Ti2V3CN4 (P-6m2)
functional: r2SCAN
net magnetization: 0.12 μB per atom

NiPt2Co (P2/m)
functional: EAM (force field)
lowest zone-center optical phonon frequency (negative if imaginary): 71.57 cm^-1

SbH (P2_1/m)
functional: rev-vdW-DF2
remark: doubtful
volume: 21.3 Å³/atom

CaLi2Na2P2 (R-3m)
functional: PET-OMAD-S (machine-learned potential)
elastic stiffness c44: 28.62 GPa
Voigt-Reuss-Hill Poisson ratio ν_VRH: 0.189
longitudinal wave velocity of the polycrystalline aggregate: 6.106 km/s
shear sound speed (polycrystalline): 3.782 km/s
Θ_D (elastic): 463.8 K

NiGe2 (Pnnm), on the lattice of PtGe2
functional: WC
density of electronic states g(E) within roughly 0.2 eV on either side of the Fermi level: 0.512 states/eV per atom

TiHf2N (Cmmm)
functional: HSE06
enthalpy of formation: -0.83 eV atom⁻¹

HgZnSSe (Pmm2)
functional: LDA
volume: 23.1 Å³/atom

layered MoLiO2 (R-3m)
functional: HSE06
volume: 8.8 Å³/atom

AlLaSe2 (Pmn2_1)
functional: PET-OMat-S (machine-learned potential)
volume: 24.6 Å³/atom

ZnIrY (Cmcm)
functional: HSE06
calculated band gap: 0.00 eV

In3Al2GaN6 (C2/m)
functional: HSE06
lowest zone-center optical phonon frequency (negative if imaginary): 136.8 cm^-1

AgNa2Sb (Cmcm)
functional: PET-OMAD-S+D3(BJ) (machine-learned potential)
average lattice thermal conductivity at 300 K: 1.644 W m⁻¹ K⁻¹
isotopically pure lattice thermal conductivity κ_pure at 300 K, averaged over x, y and z: 1.646 W m⁻¹ K⁻¹

Na2Cu2HfTe4 (C2/m)
functional: PBEsol
K_0: 36 GPa

Ga3Al3Ni4Mo2 (I4/mmm)
functional: r2SCAN
enthalpy of formation: -0.36 eV atom⁻¹

Fe6BSi2 (P-62m)
functional: HISS
net magnetization: 1.67 μB per atom

Zn2SnHgTe4 (C2/m)
functional: PBEsol
density of electronic states g(E) within roughly 0.2 eV on either side of the Fermi level: 0.251 states/eV per atom
Hill shear modulus: 26.22 GPa
VRH Young's modulus: 68.21 GPa
Voigt-Reuss-Hill Poisson ratio ν_VRH: 0.301
longitudinal wave velocity of the polycrystalline aggregate: 3.437 km/s
shear sound speed (polycrystalline): 1.835 km/s

InAu2Ni (P4/mmm)
functional: r2SCAN+rVV10
density of electronic states g(E) within roughly 0.2 eV on either side of the Fermi level: 0.527 states/eV per atom
average band velocity magnitude at E_F: 5.627 10⁵ m/s

Ru3Al5 (P2/m)
functional: HSE06
enthalpy of formation: -0.51 eV atom⁻¹

RuPbTeO6 (P312)
functional: LDA
remark: doubtful: it includes the strain energy of another functional's geometry
enthalpy of formation: -1.36 eV atom⁻¹

Rh7V (Fm-3m)
functional: rev-vdW-DF2
calculated band gap: 0.00 eV

MgCaAsI (R-3m), on the lattice of CaMgSbI
functional: DD-RSH-CAM
calculated minimum direct band gap: 3.430 eV

WVS3Te (P3m1)
functional: rVV10
volume: 20.2 Å³/atom

PtRh (P4/mmm)
functional: LDA
enthalpy of formation: -0.01 eV atom⁻¹

chalcostibite CuSbS2, at 8 GPa
functional: PBEsol
remark: without LO-TO splitting
ω_max(Γ): 397 cm^-1
experiment: CuSbS2 (orthorhombic chalcostibite, Pnma): highest zone-centre phonon 332 cm⁻¹ (film, Raman spectroscopy)